Computed values

Within HSE06, TlCu$_{4}$S$_{3}$ (space group P4/mmm) is found to have a calculated band gap E$_{g}$ of 0.00 eV. Within r²SCAN, Sr$_{2}$OsO$_{5}$ (space group C2/c) is found to have a largest site-resolved magnetic moment of 0.80 μB, a net magnetization of 0.00 T and a magnetic energy difference ΔE = E$_{other}$ − E$_{FM}$ (lowest-energy other order) of -18 meV per magnetic atom. Within r2SCAN+U, PbNiO$_{3}$ (space group Pnma) is found to have a net spin moment of 0.00 μ_B/atom. YFe2Co2 (space group I4/mmm) was studied in PBE, where its formation enthalpy equals -0.08 eV/atom. CaGeO$_{3}$ (space group R$\bar{3}$c) was studied in r²SCAN, where its net spin moment equals 0.00 μ_B/atom. Within r²SCAN, Ba$_{3}$Mn$_{2}$Ni$_{4}$As$_{6}$ (space group I4/mmm) is found to have a D$_{calc}$ of 6.31 g cm⁻³, an energy relative to competing phases of 4 meV/atom, an atomization energy per atom of 4.05 eV/atom and a density of states at the Fermi level of 0.50 per eV per atom. Within r2SCANh, KNaO (space group I$\bar{4}$) is found to have a calculated band gap E$_{g}$ of 3.03 eV. Ni$_{4}$BeAlSi$_{4}$ (space group P$\bar{3}$m1) was studied in r²SCAN, where its D$_{calc}$ equals 5.36 g cm⁻³, its energy relative to competing phases equals 56 meV/atom, its atomization energy per atom equals 4.90 eV/atom and its density of states at the Fermi level equals 0.22 per eV per atom. TlVF$_{6}$ (space group R$\bar{3}$) was studied in HSE06, on r2SCAN's cells, where its pressure derivative of the energy gap calculated with HSE06 equals -149 meV per GPa and its HSE06 band gap volume deformation potential equals 1.89 eV. Within r²SCAN, Sc$_{2}$TiFeRu$_{4}$ (space group I4$_{1}$/amd) is found to have an atomic volume of 14.9 Å³/atom. Within r²SCAN, NbNiP (space group P-62m) is found to have a G-modulus of 93.3 GPa and a tensile modulus of 246 GPa. Ba$_{3}$Cd$_{2}$Sb$_{2}$Te$_{2}$ (space group P$\bar{3}$m1) (start: r²SCAN) was studied in GW (G0W0 from r2SCAN), where its calculated band gap E$_{g}$ equals 0.87 eV. Within r2SCAN+rVV10, Mn$_{3}$ScO$_{5}$H (space group P$\bar{3}$m1) is found to have a largest site-resolved magnetic moment of 3.84 μB, a net magnetization of 0.00 T and a magnetic energy difference ΔE = E$_{other}$ − E$_{FM}$ (lowest-energy other order) of -268.8 meV per magnetic atom. Within PBE, Rb$_{4}$EuSi$_{2}$Te$_{6}$ (space group R3) is found to have a net spin moment of 0.54 μ_B/atom. MgBe$_{2}$N$_{2}$ (space group P$\bar{3}$m1) was studied in HSEsol, where its atomic volume equals 7.4 Å³/atom. Experimentally, it has a volume of 7.70 Å³/atom (diffraction). CsInSn$_{2}$S$_{6}$ (space group C2/m) was studied in PBE, where its net spin moment equals 0.00 μ_B/atom.